First-principles data

compound	symmetry	system	method	volume [Å³ per atom]	observed
WCrS₂Se₂	P3m1	-3% biaxial strain in the (0001) plane	PET-MAD-S 1.6+D3(BJ) (machine-learned potential)	18	-
VC	P-6m2	-1% biaxial strain in the (0001) plane	r2SCAN meta-GGA	9	unstrained VC (Fm-3m): volume 9.14 Å³/atom (diffraction)